Computed values

| Formula | Space group | System | lab value | Method | Remark | Result |
|---|---|---|---|---|---|---|
| cesium gold tin sulfide Cs2Au2SnS4 | Fddd, orthorhombic | - | - | r²SCAN+rVV10 | - | formation energy -0.84 eV/atom |
| Cu3Mg3HgSbO8 | R-3m, rhombohedral | - | - | r²SCAN+rVV10 | - | volume 12.0 Å³/atom |
| Cu3Sc2GaO6 | P63/mcm | - | - | r²SCAN | - | bulk modulus 156 GPa |
| titanium nitride Ti4N5 | I4/m, tetragonal | (001) surface plane, sites: 1 | - | RPA, on RPBE's structures | - | adsorption energy of H in the RPA -0.47 eV; adsorption energy of Cl in the RPA -0.85 eV; adsorption energy of H less that of Cl in the RPA 0.38 eV |
| LiAgHgSnS4 | I-4, tetragonal | (110) surface plane | - | r²SCAN | - | surface energy 0.42 J/m2 |
| Cr3Si5B | C2 | - | - | r²SCAN | - | volume 11.0 Å³/atom |
| potassium silver selenide K3AgSe | Pnma, orthorhombic | - | - | HSE | - | theoretical band gap 1.86 eV |
| GdIn17SiSe8S9 | R3m | - | - | HSE | - | theoretical band gap 0.99 eV |
| cobalt molybdenum nitride CoMoN2 | P63/mmc, hexagonal | - | - | r²SCAN | - | shear modulus 145 GPa; Young's modulus 370 GPa |
| calcium indium nitride CaInN | P4/nmm, tetragonal | - | - | r²SCAN+rVV10 | - | shear modulus 52 GPa; Young's modulus 128 GPa |
| ordered InAs0.8P0.2 | Cm, monoclinic | - | - | r²SCAN | - | volume 27.9 Å³/atom |
| samarium aluminum vanadium oxide Sm3Al3V2O12 | Ia-3d, cubic | - | - | r²SCAN | 4f moments left out; the magnetic order is undecided | largest atomic moment 1.55 μB; magnetisation 0.20 T; lead of parallel spins over the best other order 1 meV per magnetic atom |
| lanthanum iridium oxide La3IrO6 | R-3c, rhombohedral | - | - | HSE | - | theoretical band gap 3.42 eV |
| copper zinc silicon sulfide (Cu2ZnSiS4) | P21/c, monoclinic | non-spin-polarized | Cu2ZnSiS4 (wurtz-stannite, Pmn21): smallest direct gap 3.39 eV (single crystal, E perpendicular to c, extrapolated to 0 K, piezoreflectance); Cu2ZnSiS4 (β, orthorhombic): density 3.981 g/cm³ (180 K, X-ray density) | HSE | - | theoretical least direct gap 3.00 eV; density 3.79 g/cm³ |
| potassium platinum gallium selenide KPtGaSe4 | Pnma, orthorhombic | - | - | r²SCAN+rVV10 | - | shear modulus 16 GPa; Young's modulus 42 GPa |
| Sc8RuPd5CuHg | P4/nmm, tetragonal | - | - | r²SCAN | - | formation energy -0.74 eV/atom |
| Ca-Ni compound Ca2Ni17 | R-3m, rhombohedral | - | - | r²SCAN | - | bulk modulus 153 GPa |
| LiSr2Mg2AlN4 | P1, triclinic | - | - | r²SCAN | - | bulk modulus 101 GPa |
| barium bismuth arsenide Ba3BiAs3 | P213, cubic | - | - | r²SCAN+rVV10 | - | magnetic moment 0.00 μB/atom |
| Na6Mg2Al2HfSnO12 | C2, monoclinic | F-for-O substitution (F_O) | - | the study of a defect (r²SCAN, against HSE06's band edges, with one trapped carrier's self-interaction removed) | - | defect's formation energy in mid-gap, under the growth that favours it 0.41 eV |
| calcium gallium telluride CaGa2Te4 | Cccm, orthorhombic | - | - | r²SCAN+rVV10 | - | shear modulus 18 GPa; Young's modulus 45 GPa |
| lithium beryllium niobium oxide Li2BeNb2O5 | R3m, rhombohedral | - | - | DD-r²SCANH with spin-orbit coupling | - | excess of the least direct gap over the band gap by DD-r2SCANH 0.00 eV |
| aluminum hafnium oxide Al2Hf2O7 | Fd-3m, cubic | - | - | GGA-PBEsol | - | theoretical least direct gap 3.08 eV |
| MgNiIn4Al4F30 | P-1, triclinic | - | - | DD-RSH-CAM with spin-orbit coupling | - | theoretical excess of the least direct gap over the band gap by DD-RSH-CAM 0.03 eV |
| Rh11PdIn20Ga4Te4 | Amm2 | (121) surface | - | r²SCAN | - | surface energy 0.95 J/m2 |
| 3R-ZrCl2 | R3m | - | volume 21.33 Å³/atom (diffraction) | HSE06+D3 | - | volume 20.3 Å³/atom |
| hexagonal yttrium oxysulfide | - | - | - | r²SCAN | - | volume 16.4 Å³/atom |
| Ti-Ir-Zn compound Ti2Ir3Zn | C2/m, monoclinic | (310) surface plane | - | GGA-PBEsol | - | work function 4.76 eV |
| Mo2SeS3 | P3m1 | - | Mo2SeS3 (alloy, P63/mmc): optical gap 1.79 eV (1 layer, photoluminescence) | HSE | - | theoretical band gap 1.24 eV |
| magnesium zirconium nitride MgZr3N4 | P63/mmc, hexagonal | - | - | r²SCAN | - | volume 11.8 Å³/atom |
| potassium lanthanum copper hydride KLaCuH5 | Ama2, orthorhombic | - | - | r²SCAN | - | volume 14.4 Å³/atom |
| cesium silver bismuth fluoride CsAg7Bi8F32 | P4/mmm, tetragonal | (001) surface plane | - | r²SCAN | - | surface energy 0.34 J/m2 |